Simulation summary

r2SCAN predicts that PtNiGeSi [Pmn21] has a volume of 14.3 Å³/atom.
PBE predicts that monoclinic gold gallium telluride AuGaTe2 [Cm] has a volume of 32.9 Å³/atom.
PET-OMat-S (machine-learned potential) predicts that IrCo2Ga3 [P4/mmm] has a volume of 12.8 Å³/atom.
PBEsol gives hexagonal GeO2 a volume of 13.6 Å³/atom. In experiments on GeO2 (P3221), the volume is 13.54 Å³/atom (298 K, diffraction).